Simulation summary

r2SCANh run on cubic Ta2Ti2Cu3O12 in Pn-3 finished: maximum local magnetic moment = 0.71 μB, magnetisation μ_0M = 0.00 T, magnetic energy difference ΔE = E_other − E_FM (lowest-energy other order) = -4 meV per magnetic atom
r2SCAN run on hexagonal InZrY in P63/mmc finished: maximum local magnetic moment = 0.70 μB, magnetisation μ_0M = 0.28 T, absolute value of the spin polarization at E_F = 8 %, magnetic energy difference ΔE = E_other − E_FM (lowest-energy other order) = 29 meV per magnetic atom
r2SCAN+rVV10 run on cubic CoZn3S4 in P-43m finished: maximum local magnetic moment = 2.35 μB, magnetisation μ_0M = 0.00 T, magnetic energy difference ΔE = E_other − E_FM (lowest-energy other order) = -22 meV per magnetic atom
r2SCAN run on monoclinic MnCaNH in P21/m finished: maximum local magnetic moment = 3.39 μB, magnetisation μ_0M = 0.00 T
r2SCAN+U run on tetragonal Os2FeSrBa4O12 in P4 finished: maximum local magnetic moment = 3.85 μB, magnetisation μ_0M = 0.16 T, magnetic energy difference ΔE = E_other − E_FM (lowest-energy other order) = -65 meV per magnetic atom
r2SCAN run on rhombohedral Mn6TeO12 in R-3 finished: maximum local magnetic moment = 3.22 μB, magnetisation μ_0M = 0.00 T, magnetic energy difference ΔE = E_other − E_FM (lowest-energy other order) = -26 meV per magnetic atom
r2SCAN+U run on Sr6PbFe4O10Cl6 in P-4m2 finished: maximum local magnetic moment = 3.78 μB, magnetisation μ_0M = 0.00 T, magnetic energy difference ΔE = E_other − E_FM (lowest-energy other order) = -300 meV per magnetic atom
r2SCAN+U run on monoclinic ordered CaLaTa0.5Nb0.5VO6 in Pc finished: maximum local magnetic moment = 2.07 μB, magnetisation μ_0M = 0.00 T, magnetic energy difference ΔE = E_other − E_FM (lowest-energy other order) = -23 meV per magnetic atom
r2SCAN run on orthorhombic Mn3B4 in Immm finished: maximum local magnetic moment = 2.45 μB, magnetisation μ_0M = 1.44 T, absolute value of the spin polarization at E_F = 14 %, magnetic energy difference ΔE = E_other − E_FM (lowest-energy other order) = 34 meV per magnetic atom [measured: ordered moment = 2.92 μB (powder, for Mn, Mn at 2(c) site, neutron diffraction)]
r2SCAN+U run on orthorhombic V2SiO4 in Pnma (remark: the magnetic order is undecided) finished: maximum local magnetic moment = 2.27 μB, magnetisation μ_0M = 0.00 T, magnetic energy difference ΔE = E_other − E_FM (lowest-energy other order) = -66.8 meV per magnetic atom
HSE06 run on cubic MnSrO3 in Pm-3m finished: maximum local magnetic moment = 2.53 μB, magnetisation μ_0M = 0.00 T, magnetic energy difference ΔE = E_other − E_FM (lowest-energy other order) = -91 meV per magnetic atom [measured: ordered moment = 2.6 μB (cubic, for Mn, 77 K)]
r2SCAN run on tetragonal RhCoSc2 in P4/mmm finished: maximum local magnetic moment = 1.29 μB, magnetisation μ_0M = 0.00 T, absolute value of the spin polarization at E_F = 0.00 %, magnetic energy difference ΔE = E_other − E_FM (lowest-energy other order) = -42.8 meV per magnetic atom
r2SCAN run on triclinic Mo4RhCr3Cu6O24 in P1 finished: maximum local magnetic moment = 2.18 μB, magnetisation μ_0M = 0.08 T, magnetic energy difference ΔE = E_other − E_FM (lowest-energy other order) = -84 meV per magnetic atom
r2SCAN+U run on 2H-MnBaO3 in P63/mmc finished: maximum local magnetic moment = 2.54 μB, magnetisation μ_0M = 0.00 T, magnetic energy difference ΔE = E_other − E_FM (lowest-energy other order) = -106 meV per magnetic atom [measured: ordered moment = 1.31 μB (for Mn, 1.7 K, neutron powder diffraction)]
r2SCAN+U run on orthorhombic TiCuO3 in Imm2 finished: maximum local magnetic moment = 0.69 μB, magnetisation μ_0M = 0.00 T, magnetic energy difference ΔE = E_other − E_FM (lowest-energy other order) = -1 meV per magnetic atom
r2SCAN run on hexagonal Pt3NiLi2 in P-62m finished: maximum local magnetic moment = 0.94 μB, magnetisation μ_0M = 0.16 T, absolute value of the spin polarization at E_F = 21 %, magnetic energy difference ΔE = E_other − E_FM (lowest-energy other order) = 8 meV per magnetic atom
r2SCAN+U run on perovskite CrLuO3 finished: maximum local magnetic moment = 2.38 μB, magnetisation μ_0M = 0.00 T, magnetic energy difference ΔE = E_other − E_FM (lowest-energy other order) = -18 meV per magnetic atom [measured: ordered moment = 2.5 μB (orthorhombic perovskite, for Cr, neutron diffraction)]
r2SCAN+U run on monoclinic NiPbNa2O4 in C2/c finished: maximum local magnetic moment = 1.68 μB, magnetisation μ_0M = 0.00 T, magnetic energy difference ΔE = E_other − E_FM (lowest-energy other order) = -1 meV per magnetic atom
r2SCAN run on CsCl-type RhMn (remark: the magnetic order is undecided) finished: maximum local magnetic moment = 3.90 μB, magnetisation μ_0M = 0.00 T, absolute value of the spin polarization at E_F = 0.00 %, magnetic energy difference ΔE = E_other − E_FM (lowest-energy other order) = -1 meV per magnetic atom [measured: RhMn (tetragonal CuAu (L1_0) type, P4/mmm): ordered moment = 2.3 μB (for Mn, 77 K, neutron diffraction)]
r2SCAN run on trigonal Ta4C3SCl in P3m1 (remark: the magnetic order is undecided) finished: maximum local magnetic moment = 0.13 μB, magnetisation μ_0M = 0.02 T, absolute value of the spin polarization at E_F = 8 %, magnetic energy difference ΔE = E_other − E_FM (lowest-energy other order) = 0.6 meV per magnetic atom
r2SCAN run on tetragonal MnLa3N5 in I4/mcm finished: maximum local magnetic moment = 0.83 μB, magnetisation μ_0M = 0.09 T, absolute value of the spin polarization at E_F = 100 %, magnetic energy difference ΔE = E_other − E_FM (lowest-energy other order) = 25 meV per magnetic atom
r2SCAN run on Fe3Co2Sn in P-3m1 finished: maximum local magnetic moment = 3.02 μB, magnetisation μ_0M = 1.72 T, absolute value of the spin polarization at E_F = 19 %, magnetic energy difference ΔE = E_other − E_FM (lowest-energy other order) = 60 meV per magnetic atom
r2SCAN run on ScNb in Pm-3m finished: maximum local magnetic moment = 1.64 μB, magnetisation μ_0M = 0.00 T, absolute value of the spin polarization at E_F = 0.00 %, magnetic energy difference ΔE = E_other − E_FM (lowest-energy other order) = -271 meV per magnetic atom
r2SCAN run on monoclinic VO2 in P21/c finished: maximum local magnetic moment = 0.80 μB, magnetisation μ_0M = 0.35 T, magnetic energy difference ΔE = E_other − E_FM (lowest-energy other order) = 16 meV per magnetic atom